DFT results

According to MACE-MPA-0 (machine-learned potential), rock-salt TiC [Fm-3m] (-2% uniaxial strain along [001]) (remark: without LO-TO splitting) has a highest zone-center phonon frequency of 515 cm⁻¹.
At the PET-OMAD-S (machine-learned potential) level, rhombohedral Li4Rh2HgSi [R3m, no. 160] (remark: without LO-TO splitting) shows a highest zone-center phonon frequency of 454 cm⁻¹.
At the MACE-MPA-0 (machine-learned potential) level, rhombohedral BiRu2AsO6 [R3, no. 146] (remark: doubtful: it relaxed to a cell whose proportions differ from the given one's by over 8%; without LO-TO splitting) shows a highest zone-center phonon frequency of 519 cm⁻¹.
According to PET-OMAD-S (machine-learned potential), rhombohedral Hg4MgSeTe4 [R3m, no. 160] (remark: without LO-TO splitting) has a highest zone-center phonon frequency of 251 cm⁻¹.
At the DFT-PBEsol level, SnGe3 [P63mc] (-0.5% biaxial strain in the (0001) plane) (remark: without LO-TO splitting) shows a highest zone-center phonon frequency of 260 cm⁻¹.
According to PET-MAD-S 1.6 (machine-learned potential), tetragonal Cs2AgYCl6 [P4/mmm, no. 123] (remark: without LO-TO splitting) has a highest zone-center phonon frequency of 292 cm⁻¹.
At the DFT (LDA) level, tetragonal Bi2Pd [I4/mmm, no. 139] (under uniaxial strain of -2.4% in the [110] direction) (remark: without LO-TO splitting) shows a highest zone-center phonon frequency of 112 cm⁻¹.
At the DFT-PBEsol level, cubic BaPd2 [Fd-3m, no. 227] (with the lattice vectors of CaPd2) (remark: without LO-TO splitting) shows a highest zone-center phonon frequency of 267 cm⁻¹.
At the MACE-MPA-0 (machine-learned potential) level, tetragonal TiCoAgAl [P4mm, no. 99] (remark: without LO-TO splitting) shows a highest zone-center phonon frequency of 291 cm⁻¹.
At the PET-OMat-S (machine-learned potential) level, cubic YTiFe4 [F-43m, no. 216] (remark: without LO-TO splitting) shows a highest zone-center phonon frequency of 319 cm⁻¹.
According to DFT (LDA), a free-standing 2D crystal of MoSSe (remark: without LO-TO splitting) has a highest zone-center phonon frequency of 399 cm⁻¹.
According to MACE-MPA-0 (machine-learned potential), a sheet of WTeSe (remark: without LO-TO splitting) has a highest zone-center phonon frequency of 260 cm⁻¹.
According to DFT-PBE, rhombohedral In3ScO6 [R3, no. 146] (remark: without LO-TO splitting) has a highest zone-center phonon frequency of 583 cm⁻¹.
According to SevenNet-0+D3(BJ) (machine-learned potential), trigonal In4Te2SeS [P3m1, no. 156] (remark: without LO-TO splitting) has a highest zone-center phonon frequency of 225 cm⁻¹.
According to DFT-PBEsol, orthorhombic MgCuP [Pnma, no. 62] (under biaxial strain of +2% in the (100) plane, other dimensions fixed) (remark: without LO-TO splitting) has a highest zone-center phonon frequency of 321 cm⁻¹.
At the DFT-PBEsol level, cubic BaZrO3 [Pm-3m, no. 221] (with the lattice vectors of PbZrO3) (remark: without LO-TO splitting) shows a highest zone-center phonon frequency of 546 cm⁻¹. When unstrained BaZrO3 (cubic perovskite, Pm-3m) is measured, the highest zone-centre phonon is 516 cm⁻¹ (single crystal, infrared reflectivity with Kramers-Kronig analysis).
According to DFT-PBEsol, tetragonal BaYAs [I4/mmm, no. 139] (remark: without LO-TO splitting) has a highest zone-center phonon frequency of 193 cm⁻¹.
At the DFT-PBE level, trigonal ScInGaN3 [P3m1, no. 156] (under uniaxial strain of +1.5% in the [1-100] direction) (remark: without LO-TO splitting) shows a highest zone-center phonon frequency of 640 cm⁻¹.
According to DFT-PBE, Sc3C2I [P-3m1] (remark: without LO-TO splitting) has a highest zone-center phonon frequency of 564 cm⁻¹.
According to PET-OMat-S (machine-learned potential), a free-standing 2D crystal of SnSe2 (uniaxial ΔL/L_0 = -1.2% along the in-plane direction orthogonal to a shortest lattice vector) (remark: without LO-TO splitting) has a highest zone-center phonon frequency of 252 cm⁻¹.
According to DFT (LDA), a free-standing 2D crystal of ordered Hf0.5Zr0.5Se2 (remark: without LO-TO splitting) has a highest zone-center phonon frequency of 248 cm⁻¹.
According to PET-OMat-S (machine-learned potential), hexagonal CuY2SnS6 [P-6m2, no. 187] (remark: without LO-TO splitting) has a highest zone-center phonon frequency of 391 cm⁻¹.
According to PET-OMAD-S+D3(BJ) (machine-learned potential), trigonal ordered In0.5Al0.5Sb [P3m1, no. 156] (-0.5% isotropic strain within the (0001) plane) (remark: without LO-TO splitting) has a highest zone-center phonon frequency of 311 cm⁻¹.
At the DFT-PBEsol level, rhombohedral ordered Ge0.25Si0.75 [R3m, no. 160] (-1% isotropic strain within the (0001) plane) (remark: without LO-TO splitting) shows a highest zone-center phonon frequency of 501 cm⁻¹. In experiments on Ge0.25Si0.75 (diamond-type random alloy, Fd-3m), the highest zone-centre phonon is 502 cm⁻¹ (film, 300 K, Raman scattering).